First-principles data

HSEsol gives Nb2Ge (space group I4/mcm, No. 140) a volume of 16.5 Å³/atom.
DFT-PBEsol gives Ag3PTe2S2 (space group Pc) a volume of 25.1 Å³/atom.
DFT-PBEsol gives ZnNiRhHf (space group I-4m2, No. 119) a volume of 14.3 Å³/atom.
PBEsol+U gives NaCuI6 (space group P-1) (remark: doubtful: it relaxed to a cell whose proportions differ from the given one's by over 8%) a volume of 38.7 Å³/atom.
SevenNet-l3i5 (machine-learned potential) gives NbTaPbO6 (space group P-1, No. 2) (P-1 order with 67% unlike pairs) a volume of 15.4 Å³/atom.
PET-MAD-S 1.6 (machine-learned potential) gives Ti3ZrB2 (space group P-1, No. 2) (-0.75% biaxial strain in the (100) plane) a volume of 14.0 Å³/atom.
DFT-r2SCAN predicts that Ru3Cu4Co (space group Amm2) has a volume of 12.3 Å³/atom.
PET-OMAD-S (machine-learned potential) predicts that Ga4Pd2Sc3 (space group P-6, No. 174) has a volume of 17.0 Å³/atom.
DFT-PBEsol predicts that AuPtO2 (space group P2/m, No. 10) has a volume of 14.0 Å³/atom.
DFT-HSE06 gives Sc6AsP2Sb3 (space group C2/m, No. 12) a volume of 22.0 Å³/atom.
MACE-MPA-0 (machine-learned potential) predicts that Y2TaNbO8 (space group Pnc2) (at 12 GPa) has a volume of 12.4 Å³/atom.
DFT-PBEsol gives Bi2Ga5AsSb2 (space group I-4m2, No. 119) a volume of 28.5 Å³/atom.
rev-vdW-DF2 gives RhSBr (space group P3m1, No. 156) a volume of 20.5 Å³/atom.
DFT-r2SCAN predicts that Zn2BeCdS4 (space group I-42m, No. 121) has a volume of 19.4 Å³/atom.
DFT-PBEsol predicts that Al4Co4MoNbTi2 (space group Cm, No. 8) has a volume of 13.3 Å³/atom.
DFT-r2SCAN predicts that Hf2Ru2C3 (space group C2/m, No. 12) has a volume of 12.4 Å³/atom.
SevenNet-l3i5 (machine-learned potential) gives Al9Tl3N2 (space group P-3m1) a volume of 18.9 Å³/atom.
DFT-r2SCAN predicts that Sn3Pb3Cd2S8 (space group Pmm2, No. 25) (+1% uniaxial strain along [100]) has a volume of 24.5 Å³/atom.
rev-vdW-DF2 predicts that TiZrS4 (space group C2/m, No. 12) has a volume of 20.6 Å³/atom.
PET-OMat-S (machine-learned potential) predicts that Fe4SrBaO8 (space group P-31m, No. 162) (remark: not the ground state) has a volume of 15.6 Å³/atom. Experimentally, Fe4SrBaO8 (P-31m) has a volume of 14.88 Å³/atom (diffraction).
PET-OMat-S (machine-learned potential) gives Sn2MnMo3C2 (space group P3m1, No. 156) a volume of 14.3 Å³/atom.
DFT-r2SCAN predicts that CoCr (space group Pnma, No. 62) (at 5 GPa) has a volume of 10.4 Å³/atom.
DFT-HSE06 predicts that Pd3In2Sn3 (space group R-3m) has a volume of 20.6 Å³/atom.
DFT-r2SCAN gives In6N4PAs (space group P3m1) (+2% biaxial strain in the (0001) plane) a volume of 19.4 Å³/atom.
DFT (LDA) gives Pb2NaYS4 (space group P2/m, No. 10) a volume of 23.0 Å³/atom.
DFT-HSE06 gives TaSn2ScO6 (space group Fm-3m, No. 225) a volume of 13.3 Å³/atom.
PET-OMat-S (machine-learned potential) gives SnAuScS4 (space group Imma, No. 74) a volume of 22.5 Å³/atom.
SevenNet-0 (machine-learned potential) predicts that Sr2ScRuO6 (space group P4/mmm) (P4/mmm order with 67% unlike pairs) has a volume of 13.2 Å³/atom.
DFT-r2SCAN gives V9Nb4 (space group R-3m) a volume of 15.0 Å³/atom.
EAM (force field) gives Al6WTi (space group C2/m, No. 12) (-0.5% uniaxial strain along [100]) (remark: doubtful: it relaxed to a cell whose proportions differ from the given one's by over 8%) a volume of 16.8 Å³/atom.
DFT-r2SCAN predicts that SnZnRb2Te4 (space group I-42m, No. 121) has a volume of 36.0 Å³/atom.
DFT-r2SCAN predicts that IrO3 (space group R-3c, No. 167) (-1% biaxial strain in the (11-20) plane) has a volume of 10.6 Å³/atom.